{"formula": "WTaHf2Si2", "sg": "Pmn2_1", "xc": "PBEsol", "volume [Å³/atom]": 16.7}
{"formula": "Au2Ti", "sg": "I4/mmm", "xc": "PBEsol+DMFT", "largest lasting moment of a d shell in the paramagnet [μB]": 0.422, "largest instantaneous moment of a d shell [μB]": 1.686}
{"formula": "Hf2Ti2Al3", "sg": "Cmmm", "case": "Zr substituting for Hf, 1 in 8", "xc": "GAM", "density of states within about 0.4 eV of the Fermi level [states/eV per atom]": 0.600}
{"formula": "ordered Si0.5Ge0.5C", "sg": "Pmn2_1", "xc": "PET-OMat-S (machine-learned potential)", "transverse speed of sound in a polycrystal [km/s]": 5.529, "elastic Debye temperature [K]": 796.7}
{"formula": "ScPd6Ga2", "sg": "C2/m", "case": "(110) surface, 7.7 Å film", "xc": "PBEsol", "surface energy [J/m2]": 1.55}
{"formula": "Zn2HgSSe2", "sg": "P3m1", "case": "gallium-on-mercury substitution (Ga_Hg), 1 of 4 replaced", "xc": "r2SCAN", "lattice constant a [Å]": 4.021, "lattice constant c [Å]": 10.09, "mean distance from the doped site to its 4 nearest neighbours [Å]": 2.458, "change in volume per atom [%]": -0.594}
{"formula": "ordered Ta0.5Nb2.5S4", "sg": "Pm", "xc": "PBEsol", "density of states within about 0.4 eV of the Fermi level [states/eV per atom]": 0.394, "energy of mixing from Nb3S4 and Ta3S4 in the P63/m structure [meV/atom]": -2.245}
{"formula": "high-pressure δ-V2O5", "case": "rhodium-on-vanadium substitution (Rh_V), 1 of 8 replaced", "measured": "undoped V2O5 (layered bulk V2O5, Pmmn): optical gap = 2.35 eV (optical measurement from earlier literature)", "xc": "HSE06", "remark": "doubtful", "computed widest gap near the Fermi level [eV]": 1.188}